First-principles data

* ScInSi2O7 (C2, #5): SevenNet-0 (machine-learned potential) E_f -2.74 eV per atom
* GeSi7 (P-43m): r²SCAN (remark: doubtful: it includes the strain energy of another functional's geometry) E_f 0.01 eV per atom
* MgHfFe2Pt2 (Imm2, #44): GGA-PBE cell length a 4.829 Å, lattice parameter b 5.379 Å, unit-cell parameter c 7.276 Å, calculated density 12.38 g/cm³, average nearest-neighbor distance ⟨dNN⟩ 2.620 Å, min. Pt–1NN distance 2.560 Å
* HfSiSe (P4/nmm): PBE+D3(BJ) E_f -1.10 eV per atom
* Cu7Zn (P2/m, #10), -1% uniaxial strain parallel to [100]: MACE-MPA-0 (machine-learned potential) average volume per atom 12.2 Å³/atom
* CuCo2BiO4 (C2/m, #12), pressure: 20 GPa: r²SCAN (remark: doubtful) mean density of states in a window of roughly ±0.2 eV centred on EF 0.219 states/eV per atom
* ordered Mo0.5W0.5N (P-3m1, #164): r²SCAN mean density of states in a window of roughly ±0.4 eV centred on EF 0.435 states/eV per atom, ΔE relative to the P-6m2 ordered structure (12% unlike pairs) 0.246 meV per atom
* Rb5AuSe3 (P-62m): GGA-PBE average volume per atom 42.8 Å³/atom
* SiZrO4 (I-4m2, #119), -2.4% isotropic strain within the (001) plane: SevenNet-l3i5 (machine-learned potential) average volume per atom 11.6 Å³/atom [experiment: unstrained SiZrO4 (I41/amd): volume = 10.90 Å³/atom (diffraction)]
* ScNbSi2 (Pmn21, #31): GGA-PBEsol maximum first-shell bond length around silicon 2.930 Å
* rocksalt ScBi (Fm-3m, #225), +0.5% uniaxial strain parallel to [111]: PET-MAD-S 1.6 (machine-learned potential) average volume per atom 27.3 Å³/atom
* SiO2 (Cc, #9): r²SCAN (remark: doubtful) directionally averaged hole effective mass (harmonic mean) 2.336 m_e
* TaS2, two-dimensional crystal: GGA-PBE mean density of states in a window of roughly ±0.2 eV centred on EF 0.736 states/eV per atom, average in-plane Young's modulus Y2D 106.2 N/m
* Ru5Ni (P-3m1): SevenNet-l3i5 (machine-learned potential) (remark: without LO-TO splitting) highest optical phonon frequency at Γ 251 cm^-1
* cubic ZrO2: GGA-PBE calculated minimum direct band gap 3.884 eV [experiment: ZrO2 (monoclinic, P21/c): smallest direct gap = 5.3 eV (electron energy loss spectroscopy)]
* Ga3PAs2 (P3m1, #156), P3m1-type order, 17% pairs of dissimilar atoms: RPBE (remark: doubtful: it includes the strain energy of another functional's geometry) relative energy vs. P63mc ordering -0.378 meV per atom
* HgSiN2 (P-6m2, #187): PET-MAD-S 1.6 (machine-learned potential) (remark: doubtful: it includes the strain energy of another functional's geometry) E_f 1.19 eV per atom
* ordered Ge0.875Sn0.125 (P3m1, #156): GGA-PBE (remark: doubtful: it includes the strain energy of another functional's geometry) E_f 0.06 eV per atom
* Au3Ni3Sn2 (P-6m2): GGA-PBEsol average volume per atom 15.8 Å³/atom
* ThOTe (P4/nmm, #129): GGA-PBEsol C44 77.27 GPa, Poisson's ratio νH in the Hill approximation 0.244, polycrystalline longitudinal sound velocity 4.317 km s⁻¹, transverse sound velocity vt of the polycrystalline aggregate 2.511 km s⁻¹, θD^el 300.6 K
* rhombohedral LiNbO3 (R3c, #161), -1.5% isotropic strain within the (0001) plane: GGA-PBE (remark: doubtful) CBM effective mass 1.15 m_e
* As3SbSeTe5 (Cm): GGA-PBE (remark: doubtful: the gap is so narrow that the bands may be inverted) CBM effective mass 0.11 m_e
* Ba2Ti2Se3Te3 (P-6m2, #187): MACE-MPA-0 (machine-learned potential) average volume per atom 29.9 Å³/atom
* BaIn2 (P4/nmm, #129): PET-OMAD-S (machine-learned potential) bulk modulus K 27 GPa